Crystal & Functional & Remark & Result & observed \\
\hline
A-type Ce2O3 & HSE06+D3 & in its own antiferromagnetic order & magnetic moment per atom 0.00 μB/atom & - \\
ilmenite-type BiNaO3 & r²SCAN0 & - & calculated bandgap energy 3.89 eV & band gap 2.6 eV \\